First-principles data

Föppl-structure lithium peroxide, +1.6% biaxial strain in the (0001) plane, other dimensions held by mBJ → computed smallest direct gap 4.838 eV; vs observed: unstrained LiO (P63/mmc): optical gap = 3.0 eV (powder, 295 K, UV/Vis diffuse reflectance)
trigonal RbRhS₂ (space group P3̄m1) by LDA (remark: doubtful: it includes the strain energy of another functional's geometry) → formation energy -0.89 eV per atom
Ga4AlAs3N2 (space group C2), at 12 GPa by GGA-PBEsol → volume 15.5 Å³ per atom
trigonal MgZnSe₂ (space group P3m1) by PET-MAD-S 1.6 (machine-learned potential) → lowest optical phonon at the zone centre (negative if imaginary) 57.10 cm⁻¹, mean lattice thermal conductivity at 300 K 15.09 W/(m K), lattice thermal conductivity across the c axis at 300 K 15.80 W/(m K), lattice thermal conductivity along the c axis at 300 K 13.67 W/(m K), mean lattice thermal conductivity at 300 K with a single isotope of each element 16.22 W/(m K)
orthorhombic LaBr₂Cl (space group Cmcm) by GGA-PBEsol → electron effective mass 2.92 electron masses
monoclinic K₂Na₂SnO₄ (space group C2/m), on the lattice of K2Na2PbO4 by HSE → mean distance to the nearest neighbour 2.248 Å, mean distance from the Sn site to its 6 nearest neighbours 2.190 Å
tetragonal GaAl₄As₅ (space group I4̄m2) by LDA → computed smallest direct gap 1.335 eV
tetragonal Ta₄WRu₃ (space group I4/mmm) by HSE → density of states within about 0.2 eV of the Fermi level 0.551 states/eV per atom
tetragonal CsCaP (space group P4/nmm), +1% biaxial strain in the (001) plane by r2SCAN+D4 → energy relative to the unstrained cell 1.002 meV/atom, mean in-plane stress, positive in tension 0.460 GPa
orthorhombic TiMo₂Ga₉ (space group Fmmm) by LDA (remark: doubtful: it includes the strain energy of another functional's geometry) → formation energy -0.23 eV per atom
orthorhombic CaLaMg₄ (space group Immm) by r²SCAN → formation energy -0.05 eV per atom
TiPd7 (space group Fm-3m), +3% biaxial strain in the (001) plane by GGA-PBEsol → volume 14.8 Å³ per atom
monoclinic CaCu₂Sn₂ (space group C2/m) by HSE → computed band gap 0.00 eV
monoclinic cadmium metastannate (space group P2₁/m), -0.75% uniaxial strain along [010] by GGA-PBEsol → energy relative to the unstrained cell 0.441 meV/atom, uniaxial stress, positive in tension -1.257 GPa
wurtzite boron phosphide, +2.25% biaxial strain in the (11-20) plane by HSE → computed smallest direct gap 3.326 eV, energy relative to the unstrained cell 16.66 meV/atom, mean in-plane stress, positive in tension 9.835 GPa; vs observed: BP (F-43m): smallest direct gap = 4.25 eV (film, photo- and electroreflectance)
monoclinic FeNi₂Te₄ (space group C2/m), at 5 GPa by GGA-PBEsol → lowest optical phonon at the zone centre (negative if imaginary) 57.50 cm⁻¹